We ran DFT-PBEsol on CoPd3 (Pmmn) (spins up-down-up-down) and found that its density of states within about 0.4 eV of the Fermi energy is 1.635 states/eV per atom, its largest atomic spin magnetic moment is 2.073 Bohr magnetons and its E − E(parallel-spin start) is 174.5 meV per Co atom. Measurements on CoPd3 (alloy, Fm-3m) find an ordered moment of 2 μB (for Co, neutron diffuse scattering).
We ran r2SCAN+D3(BJ) on Sn2Ta2SSe7 (P3m1) (-1.6% biaxial strain in the (0001) plane) and found that its density of states within about 0.4 eV of the Fermi energy is 0.306 states/eV per atom, its total energy per atom referenced to zero strain is 6.384 meV per atom and its mean in-plane normal stress in the tension-positive convention is -2.731 GPa.
We ran OFR2 on L10 MnGa (P4/mmm) (+3% uniaxial strain along [110]) (remark: not the ground state) and found that its density of states within about 0.4 eV of the Fermi energy is 0.894 states/eV per atom and its largest atomic spin magnetic moment is 2.485 Bohr magnetons.
We ran DFT-r2SCAN on Sn6Se5 (C2/m) (on the lattice of Pb6Se5) and found that its density of states within about 0.4 eV of the Fermi energy is 0.362 states/eV per atom.
When SnSe2 (Pa-3) is calculated with r2SCAN+rVV10 (remark: doubtful), the density of states within about 0.4 eV of the Fermi energy is 0.490 states/eV per atom.
When Ta2CoIrGe2 (Pmc21, No. 26) (biaxially strained by -1.2% in the (100) plane) is calculated with WC (remark: doubtful: the average over energy may be far from the value at the Fermi level itself, and can even change the other way), the density of states within about 0.4 eV of the Fermi energy is 0.468 states/eV per atom.
We ran DFT-r2SCAN on HfTi2Zn2Al2 (C2/m, No. 12) (biaxially strained by +1.5% in the (001) plane) (remark: doubtful: the average over energy may be far from the value at the Fermi level itself, and can even change the other way) and found that its density of states within about 0.4 eV of the Fermi energy is 0.699 states/eV per atom.
When Zr6GeSb2 (P-62m, No. 189) (ordering with P-62m symmetry, 50% of pairs unlike) is calculated with r2SCAN-L, the density of states within about 0.4 eV of the Fermi energy is 0.606 states/eV per atom.
When SnGe11 (C222, No. 21) is calculated with GFN1-xTB (tight binding), the density of states within about 0.4 eV of the Fermi energy is 0.064 states/eV per atom, the G_VRH is 32.70 GPa, the Young's modulus (Voigt–Reuss–Hill average) is 84.84 GPa, the Poisson's ratio from the Hill-averaged bulk and shear moduli is 0.297, the Vickers hardness predicted by an empirical model is 4.938 GPa and the v_L (polycrystal) is 4.712 km s⁻¹.
When Rh3Ni3Ru2Al8 (P4/mmm, No. 123) ((001) in-plane biaxial strain of +1%, no out-of-plane cell relaxation) is calculated with DFT-HSE06, the density of states within about 0.4 eV of the Fermi energy is 0.246 states/eV per atom, the total energy per atom referenced to zero strain is 3.646 meV per atom and the mean in-plane normal stress in the tension-positive convention is 4.491 GPa.
When Ti2Ta2Se7Te (Pm, No. 6) (biaxially strained by -1% in the (001) plane) is calculated with rev-vdW-DF2, the density of states within about 0.4 eV of the Fermi energy is 0.474 states/eV per atom, the total energy per atom referenced to zero strain is 2.207 meV per atom and the mean in-plane normal stress in the tension-positive convention is -1.405 GPa.
When TaMoRu2Ni2Si6 (Cm, No. 8) is calculated with BEEF-vdW, the density of states within about 0.4 eV of the Fermi energy is 0.449 states/eV per atom.
When SnAu2H8 (P-1, No. 2) (ε_[100] = -0.8%, uniaxial) is calculated with r2SCAN-L (remark: doubtful: the average over energy may be far from the value at the Fermi level itself, and can even change the other way), the density of states within about 0.4 eV of the Fermi energy is 0.036 states/eV per atom.
When HfMn2Ga5 (I4/mmm) (spins alternating (100) planes) is calculated with DFT-PBEsol, the density of states within about 0.4 eV of the Fermi energy is 0.693 states/eV per atom, the largest atomic spin magnetic moment is 2.332 Bohr magnetons and the energy difference ΔE with respect to the ferromagnetically initialised state is 233.6 meV per Mn atom.
When GeSi10C5 (P3m1) (at 12 GPa) is calculated with vdW-DF3-opt2, the density of states within about 0.4 eV of the Fermi energy is 0.256 states/eV per atom.
When Y3IrCuNiAl3 (P-62m) is calculated with SOGGA, the density of states within about 0.4 eV of the Fermi energy is 0.782 states/eV per atom.
When CrPt4 (P-1, No. 2) (biaxially strained by -3.6% in the (100) plane) is calculated with MGGAC, the density of states within about 0.4 eV of the Fermi energy is 1.021 states/eV per atom and the largest atomic spin magnetic moment is 3.116 Bohr magnetons.
We ran OFR2 on Cr2RuPt (Pmmm, No. 47) and found that its density of states within about 0.4 eV of the Fermi energy is 1.096 states/eV per atom.
We ran DFT-HSE06 on Co4FePtNi12 (P-1) and found that its density of states within about 0.4 eV of the Fermi energy is 0.264 states/eV per atom, its near-E_F spin polarization is -20.76 % and its largest atomic spin magnetic moment is 3.341 Bohr magnetons.
We ran DFT-PBEsol on Zr2FeIr (P4/mmm, No. 123) (spin spiral, turn angle 120°) and found that its density of states within about 0.4 eV of the Fermi energy is 0.750 states/eV per atom and its largest atomic spin magnetic moment is 1.126 Bohr magnetons.
When Sr4Pd8Bi3Sb (Fmm2, No. 42) is calculated with r2SCAN+SOC, the density of states within about 0.4 eV of the Fermi energy is 0.446 states/eV per atom.
When WMo3P6Sb2 (Cm, No. 8) is calculated with OFR2, the density of states within about 0.4 eV of the Fermi energy is 0.220 states/eV per atom.
We ran DFT-r2SCAN on C14 TaCo2 (P63/mmc, No. 194) (ε_[11-20] = +4.5%, uniaxial) and found that its density of states within about 0.4 eV of the Fermi energy is 1.383 states/eV per atom, its total energy per atom referenced to zero strain is 25.72 meV per atom and its σ (uniaxial, tension positive) is 14.51 GPa.
We ran rev-vdW-DF2 on W3VSe8 (P-6m2, No. 187) (biaxially strained by +1.6% in the (10-10) plane) and found that its density of states within about 0.4 eV of the Fermi energy is 0.203 states/eV per atom, its near-E_F spin polarization is -12.71 %, its largest atomic spin magnetic moment is 0.857 Bohr magnetons, its total energy per atom referenced to zero strain is 3.378 meV per atom and its mean in-plane normal stress in the tension-positive convention is 1.649 GPa.